AsO5Ta in No. 85, (100) surface plane, 6.6 Å thick layer by DFT (PBEsol) → surface energy per unit area 0.94 J/m^2
scheelite-type LuO4P by DFT (PBEsol) → E_f -3.00 eV/atom [experiment: LuO4P (I41/amd): formation enthalpy = -1956 kJ/mol (powder, 298.15 K, oxide-melt solution calorimetry)]
orthorhombic LaO3Sc in No. 62, substitutional Cd impurity at the Sc site, substitution level 1/8 by vdW-DF-cx (remark: doubtful: it includes the strain energy of another functional's geometry) → substitution energy 8.48 eV
ClKMoO5P in No. 129, (100) surface plane, 12.9 Å thick layer by rMS-RPBEl (remark: doubtful: it includes the strain energy of another functional's geometry) → surface energy per unit area 0.21 J/m^2
Cl4KOOs, substitutional Ca impurity at the K site in a sheet, substitution level 1/4 by HSE06 hybrid DFT → maximum site-projected spin moment 0.179 μ_B
Cu2InPd8 in No. 12, (100) surface plane, 13.2 Å thick layer by SOGGA → electron work function 4.81 eV
Ag2BaF8Ti in No. 10, neutral vacancy on the F sublattice (1-fold site), calculated in a cell of 36 atoms by DFT (PBEsol) → total spin magnetic moment of the cell 0.937 μ_B, maximum site-projected spin moment 0.318 μ_B
Nb3Ge2 in P4/mbm, (100) surface, 6.8 Å film by r2SCAN+D3(BJ) → electron work function 4.28 eV
P2S6Ti in No. 146 by HSE06+D3 → electron effective mass 1.51 m_e
N6TiZr5 in No. 12, substitutional Hf impurity at the Zr site (site 1 of 3), substitution level 1/15 by r2SCAN meta-GGA → a-axis lattice constant 5.550 angstrom, lattice parameter b 9.621 angstrom, lattice constant c 5.558 angstrom, mean dopant-site bond length (CN = 6) 2.242 angstrom, ΔV/V (per-atom volumes) -0.181 %
BaLa2Se3 in P-3m1, (10-10) surface, 7.5 Å film by r2SCAN+rVV10 → average DOS within approximately ±0.2 eV of the Fermi level 0.911 states/eV per atom
delafossite YCuO2 in R-3m, Lu substituting for Y, 1 in 7 by PBEsol+U → calculated max. energy gap near E_F 2.783 eV, calculated occupied-unoccupied gap 2.783 eV [experiment: undoped YCuO2 (phase not stated): optical gap = 3.5 eV]
MnSiSr, (100)-oriented film, around 10 Å in thickness, indices relative to the ordered structure's axes, outermost Sr exchanged for La by HSE06 hybrid DFT → average DOS within approximately ±0.2 eV of the Fermi level 0.363 states/eV per atom, spin polarization near E_F -18.77 %, maximum site-projected spin moment 3.322 μ_B
GePt4Si3Ti4 in No. 121, substitutional Sb impurity at the Si site (site 2 of 2), substitution level 1/6 by LDA+SOC → substitution energy 1.31 eV
AgPd3S4 in No. 84, neutral interstitial S, calculated in a cell of 32 atoms by B1WC (remark: doubtful) → calculated max. energy gap near E_F 0.273 eV, calculated occupied-unoccupied gap 0.000 eV
Al11LaRh in No. 2, neutral vacancy on the Al sublattice (next to 12 Al, 1 La and 1 Rh), pure-element reservoirs, 26-atom supercell by PET-MAD-S 1.6 (machine-learned potential) → E_form 0.85 eV
Mg4Pt2Y in No. 136 by DFT (PBEsol) → average DOS within approximately ±0.4 eV of the Fermi level 0.519 states/eV per atom
wurtzite GaP in No. 186, substitutional Ir impurity at the Ga site, substitution level 1/18 by r2SCAN meta-GGA → a-axis lattice constant 3.847 angstrom, lattice constant c 6.292 angstrom, mean dopant-site bond length (CN = 4) 2.277 angstrom, ΔV/V (per-atom volumes) -0.447 %
InSb in P4/nmm by OFR2 → average DOS within approximately ±0.4 eV of the Fermi level 0.363 states/eV per atom
N3O2Ti8 in No. 12, (110) surface plane, 15.1 Å thick layer by MACE-MPA-0 (machine-learned potential) → surface energy per unit area 1.86 J/m^2
Cr3CsRb2Se6 in No. 8 by HSE06 hybrid DFT → S-wave velocity of the polycrystalline material 2.364 km/s, θ_D from the mean sound velocity 265.5 K
CaGaIr2Si in No. 129 by DFT-LDA → average DOS within approximately ±0.2 eV of the Fermi level 0.323 states/eV per atom
Mo2NbTaW4 in No. 115 by HISS → average DOS within approximately ±0.4 eV of the Fermi level 0.344 states/eV per atom
C4Nb4Ti in No. 87 by HSE06 hybrid DFT → average DOS within approximately ±0.4 eV of the Fermi level 0.319 states/eV per atom